DFT results

BaMgC₄ (space group Cmmm), on the lattice of CaMgC4
functional: HSE06 hybrid DFT
computed minimum vertical band gap: 2.312 eV

Au6Cu (space group P4/mmm)
functional: r2SCAN meta-GGA
volume per atom: 18.1 Å3/atom

CaGa₂Te₄ (space group Cccm)
functional: PBEsol+D3
remark: doubtful: it includes the strain energy of another functional's geometry
formation energy from the elements: -0.66 eV/atom

Ca₄GeAs (space group P4/mmm)
functional: BEEF-vdW
DOS near EF (about ±0.2 eV): 0.462 states/eV per atom

GaS (space group R3m), -1.5% biaxial strain in the (0001) plane
functional: r²SCAN+D3(BJ)
lattice parameter a: 3.523 Å
lattice constant c: 23.39 Å
ρ: 4.034 g/cm3
average distance from each atom to its closest neighbor: 2.310 Å
shortest Ga nearest-neighbour distance: 2.310 Å
maximum first-shell bond length around gallium: 2.433 Å
experiment: unstrained GaS (3-layer polytype, R3m): a = 3.601, c = 23.38 Å (powder, X-ray diffraction); unstrained GaS (P63/mmc): density = 3.86 g/cm³ (298 K)

InAl3P2As2 (space group Cmm2)
functional: AFQMC
atomisation energy per atom: 3.864 eV/atom

CaPdAl₆ (space group P4/mmm), -2.4% biaxial strain in the (001) plane
functional: vdW-DF-cx
volume per atom: 18.8 Å3/atom

AlB₄N₃P₂ (space group Imm2)
functional: r2SCAN meta-GGA
computed minimum vertical band gap: 1.305 eV